Calculations on rhombohedral BiPuCl6 in R-3, No. 148 with r2SCAN+rVV10 yield a valence-band separation Ev1 − Ev2 within the VBM spin channel of 0.15 eV and a magnitude of the VBM offset between spin channels of 1.85 eV.
Calculations on Ca2ScPt4Si3 in P-4m2 with r2SCAN yield a Fermi-level DOS including spin-orbit effects of 0.46 per eV per atom and a cohesive energy per atom with spin-orbit coupling (SOC) of 5.33 eV/atom.
With r2SCAN, we obtain for tetragonal TaNi2Pt in I-4m2, No. 119 a reflectance at 450 nm of 56 %, a reflectance at 550 nm of 57 %, a reflectance at 633 nm of 52 % and a reflectance at 650 nm of 52 %.
With r2SCAN, we obtain for PdSn2 in Fm-3m a cell volume per atom of 23 Å³ per atom. In the lab, PdSn2 (I41/acd) shows a volume of 21.37 Å³/atom (diffraction).
Calculations on orthorhombic LiLa2HO3 in Immm, No. 71 with r2SCAN yield an energy spacing of the two uppermost valence bands of 1.12 eV.
Calculations on ThRhSiH in P4/nmm with r2SCAN yield a minimum rhodium–silicon bond distance d_min of 2.42 Å and a minimum thorium–hydrogen bond distance d_min of 2.42 Å.
With r2SCAN, we obtain for cubic Cs2ZnPdF6 in Fm-3m, No. 225 a cesium electric field gradient (Vzz) of -0.026 ×10²¹ V/m², a ηQ(Cs) of 0.00, a magnitude of e²qQ/h at the Cs site of 0.0022 MHz, a highest Cs NQR frequency of 0.0005 MHz, a zinc electric field gradient (Vzz) of 0.128 ×10²¹ V/m² and a ηQ(Zn) of 0.00.
Calculations on tetragonal La2MgCSb in P4/mmm, No. 123 with r2SCAN (remark: metallic, and in good metals electrons carry most of the heat) yield a B/G of 1.53, a compressional wave velocity of 4.79 km/s, a transverse sound velocity of 2.83 km/s, an average acoustic velocity of 3.13 km/s, a Debye temp. of 319 K and a minimum lattice thermal conductivity of 0.68 W/m·K.
With r2SCAN+rVV10, we obtain for tetragonal BaSc2Bi2 in I4/mmm, No. 139 a per-atom electron population of the occupied Bi(6p) states of 4.3 and a bismuth 6p band centre (filled states only, Fermi level at zero) of -2.59 eV.
Calculations on orthorhombic Nd2USe5 in Pnma, No. 62 with r2SCAN+rVV10 yield an average Nd Bader charge of 1.88 e, an average U Bader charge of 1.98 e and an average Se Bader charge of -1.15 e.
With r2SCAN, we obtain for EuSi in Cmcm a real part of the relative permittivity at 633 nm of 9.6 and a dielectric loss factor ε″ at 633 nm wavelength of 9.5.
With r2SCAN+rVV10, we obtain for monoclinic C12H16CuN4O4 in P2_1/c, No. 14 an E above hull of 186 meV/atom, a cohesive energy (E_coh) of 4.74 eV/atom and a density of 1.68 g/cm3.
Calculations on triclinic Na2InVF6 in P1, No. 1 with r2SCAN+U shifted to the HSE06 gap yield a refractive index for 589 nm light polarised at an angle of 24° to the a-axis of 1.61, an index of refraction at 589 nm along a principal axis tilted 7° from b of 1.62 and a n (λ = 589 nm, E nearly ⊥ ab) of 1.62.
Calculations on tetragonal CaTaIr2Al in I-4m2, No. 119 with r2SCAN yield an avg. Im ε_inter for λ from 800 to 2500 nm of 30.
With r2SCAN+rVV10, we obtain for monoclinic K2NpS3 in C2/m, No. 12 a VBM-referenced center of mass of the occupied S 3p partial DOS of -1.73 eV.
With r2SCAN, we obtain for tetragonal MgCN2 in I-42d, No. 122 a nitrogen electric field gradient (Vzz) of 1.89 ×10²¹ V/m², a ηQ(N) of 0.43, a magnitude of e²qQ/h at the N site of 0.933 MHz and a highest N NQR frequency of 0.801 MHz.